Calculated properties

[HSE06] InGaPSb [P-4m2], Si substituting for Sb (next to 4 Ga), 1 in 8: calculated largest E_g near the Fermi energy = 0.440 eV, calculated ε(lowest unoccupied) − ε(highest occupied) = 0.000 eV
[r2SCANh] LuScHfO₅ [Cmc2₁]: calculated largest E_g near the Fermi energy = 6.081 eV, calculated ε(lowest unoccupied) − ε(highest occupied) = 6.081 eV
[PBEsol+U] YMn₃Al₄O₁₂ [Im3̄], Ni_Mn center, 1 in 6 (remark: not the ground state; doubtful): calculated largest E_g near the Fermi energy = 1.476 eV
[r2SCAN+D4] Ga₃Al₄PAs₆ [Cm], V_As× center (site 2 of 6), 28-atom cell: calculated largest E_g near the Fermi energy = 0.522 eV, calculated ε(lowest unoccupied) − ε(highest occupied) = 0.000 eV
[r2SCAN] stannite copper cadmium tin selenide [I4̄2m], Sc_Cu center, 1 in 10: calculated largest E_g near the Fermi energy = 0.331 eV, calculated ε(lowest unoccupied) − ε(highest occupied) = 0.000 eV [lab value: undoped Cu2CdSnSe4 (stannite, I-42m): band gap 0.94 eV (300 K, direct, average or recommended value)]
[HSE06] nickel disulfide (NiS₂), Pt_Ni center in a sheet, 1 in 8: calculated largest E_g near the Fermi energy = 2.430 eV, calculated ε(lowest unoccupied) − ε(highest occupied) = 2.430 eV
[GW (G0W0@PBEsol)] In₇GaSe₆S₂ [P3m1], V_S× center (site 2 of 2), 48-atom cell: calculated largest E_g near the Fermi energy = 0.986 eV, calculated ε(lowest unoccupied) − ε(highest occupied) = 0.986 eV
[HSE03] tetragonal PdO [P42/mmc], neutral O vacancy, 32-atom cell: calculated largest E_g near the Fermi energy = 1.007 eV, calculated ε(lowest unoccupied) − ε(highest occupied) = 1.007 eV [lab value: undoped PdO (P42/mmc): optical gap 0.8 eV (298 K, Kramers-Kronig analysis)]
[GW (G0W0@r2SCAN)] silica (SiO₂) [P2₁2₁2₁], Te_Si center (site 1 of 2), 1 in 8: calculated largest E_g near the Fermi energy = 6.719 eV, calculated ε(lowest unoccupied) − ε(highest occupied) = 6.719 eV [lab value: undoped SiO2 (quartz, P3121): band gap 9.0 eV (approximate)]
[SCAN] SrSi2-type barium disilicide, Rb_Ba center, 1 in 8: calculated largest E_g near the Fermi energy = 0.259 eV, calculated ε(lowest unoccupied) − ε(highest occupied) = 0.000 eV [lab value: undoped BaSi2 (orthorhombic BaSi2 type, Pnma): band gap 1.3 eV (300 K, indirect)]
[SG4] Ag₂GeS₃ [Cmc2₁], Bi_Ge center, 1 in 6: calculated largest E_g near the Fermi energy = 0.614 eV, calculated ε(lowest unoccupied) − ε(highest occupied) = 0.000 eV [lab value: undoped Ag2GeS3 (Cmc21): band gap 2.04 eV (powder, UV-vis diffuse reflectance)]
[r2SCAN] KYIn₂Cl₆ [R3]: calculated largest E_g near the Fermi energy = 4.078 eV, calculated ε(lowest unoccupied) − ε(highest occupied) = 4.078 eV